Computed values

hexagonal ordered Mg0.5Zn0.5O (P-6m2), -1% biaxial strain parallel to (0001) by PBEsol → c13 101.2 GPa, c33 211.2 GPa, c44 82.44 GPa, strain energy per atom 2.110 meV/atom, direction-averaged in-plane stress σip (positive for tension) -2.587 GPa, Hill-averaged Poisson ratio 0.348
tetragonal BiCs (P4/mmm) by PBEsol → c13 12.06 GPa, c33 63.07 GPa, c44 20.86 GPa, Hill-averaged Poisson ratio 0.185, longitudinal sound speed in the polycrystalline material 2.629 km/s, shear sound speed (polycrystalline) 1.635 km/s
tetragonal Ru3Cu (P4/mmm) by PBEsol → c13 225.2 GPa, c33 345.5 GPa, c44 191.3 GPa, Drude plasma energy ħω_p averaged over directions 7.114 eV, intraband plasma energy for polarisation parallel to the basal plane 7.851 eV, unscreened plasma frequency along c 5.340 eV
trigonal Zr2CP (P-3m1) by PBEsol → c13 125.1 GPa, c33 277.1 GPa, c44 62.19 GPa, Drude plasma energy ħω_p averaged over directions 3.704 eV, intraband plasma energy for polarisation parallel to the basal plane 3.746 eV, unscreened plasma frequency along c 3.620 eV
wurtzite ZnS (P63mc) by PBEsol → c13 47.28 GPa, c33 151.2 GPa, c44 28.33 GPa, Hill-averaged Poisson ratio 0.313, longitudinal sound speed in the polycrystalline material 5.434 km/s, shear sound speed (polycrystalline) 2.833 km/s; vs measured: C13 = 50.9 GPa, C33 = 140 GPa (single crystal, ultrasonic), C44 = 29 GPa (single crystal, ultrasonic), Poisson's ratio = 0.31 (single crystal); ZnS (sphalerite, F-43m): longitudinal speed of sound = 5.36 km/s, transverse speed of sound = 2.56 km/s (mean value for mineral)
tetragonal Al2CuNi (P4/mmm) by PBEsol → c13 131.8 GPa, c33 186.8 GPa, c44 117.8 GPa, Drude plasma energy ħω_p averaged over directions 6.635 eV, intraband plasma energy for polarisation parallel to the basal plane 6.872 eV, unscreened plasma frequency along c 6.131 eV
TaMoCO (P3m1) by PBEsol → c13 140.4 GPa, c33 512.7 GPa, c44 78.18 GPa, unscreened plasma frequency along c 2.563 eV, product of resistivity and electron mean free path, averaged over directions 10.45 10⁻¹⁶ Ω m², ab-plane ρ × λ 8.075 10⁻¹⁶ Ω m²
WIr2Ti (P4/mmm) by PBEsol → c13 213.3 GPa, c33 456.8 GPa, c44 131.7 GPa, Drude plasma energy ħω_p averaged over directions 6.546 eV, intraband plasma energy for polarisation parallel to the basal plane 6.721 eV, unscreened plasma frequency along c 6.182 eV
trigonal AlWN2 (P3m1) by PBEsol → c13 161.8 GPa, c33 576.6 GPa, c44 70.07 GPa, Drude plasma energy ħω_p averaged over directions 3.465 eV, intraband plasma energy for polarisation parallel to the basal plane 3.227 eV, unscreened plasma frequency along c 3.898 eV
hcp hafnium, under 4.5 GPa by PBEsol → c13 86.02 GPa, c33 229.3 GPa, c44 50.60 GPa, Hill-averaged Poisson ratio 0.306, longitudinal sound speed in the polycrystalline material 3.808 km/s, shear sound speed (polycrystalline) 2.013 km/s; vs measured: Hf (P63/mmc) at ambient pressure: C44 = 55.7 GPa (single crystal, 300 K), longitudinal speed of sound = 3840 m/s (polycrystal); Hf (hcp, P63/mmc) at ambient pressure: C33 = 197 GPa (single crystal), Poisson's ratio = 0.26, transverse speed of sound = 2000 m/s; Hf (α, hcp, P63/mmc) at ambient pressure: C13 = 66.1 GPa (single crystal, 298 K, adiabatic)
trigonal Zr2CB (P-3m1) by PBEsol → c13 155.4 GPa, c33 287.4 GPa, c44 177.6 GPa, Drude plasma energy ħω_p averaged over directions 4.933 eV, intraband plasma energy for polarisation parallel to the basal plane 3.925 eV, unscreened plasma frequency along c 6.496 eV
hexagonal ordered Ta0.5Nb0.5C (P-6m2) by PBEsol → c13 151.8 GPa, c33 740.3 GPa, c44 64.94 GPa, Drude plasma energy ħω_p averaged over directions 5.397 eV, intraband plasma energy for polarisation parallel to the basal plane 5.744 eV, unscreened plasma frequency along c 4.624 eV